Co<sub>3</sub>PO<sub>8</sub> [R-3m], P = 20 GPa | r²SCAN | net spin moment: 0.17 Bohr magnetons per atom
Ti2TaNbCo4Al4 [Cm], -3% biaxial strain in the (001) plane | r²SCAN | atomic volume: 13.4 Å³ per atom
LuCuBi<sub>2</sub> [P4/nmm] | r²SCAN | formation energy per atom: -0.33 eV per atom
beta-tin Si [I4<sub>1</sub>/amd] | rev-vdW-DF2 | atomic volume: 15.4 Å³ per atom [observed: Si (Fd-3m): volume = 20.02 Å³/atom (300 K, diffraction)]
InGeBi [Pnma] | r²SCAN | formation energy per atom: 0.27 eV per atom
MgLaPtIn<sub>3</sub> [Pmma], -4.5% biaxial strain parallel to (001) | r²SCAN | distance from magnesium to the furthest atom in its first coordination sphere: 2.578 Å | ε<sub>⊥</sub> (normal to the (001) plane): 4.315 %
Li<sub>2</sub>TeF<sub>6</sub> [P-31m], P-31m ordered phase, 33% dissimilar pairs | SevenNet-0 (machine-learned potential) (remark: doubtful: it relaxed to a cell whose proportions differ from the given one's by over 8%) | atomic volume: 10.8 Å³ per atom
ZrVS<sub>3</sub>Se [Pm] | r²SCAN+rVV10 | net spin moment: 0.17 Bohr magnetons per atom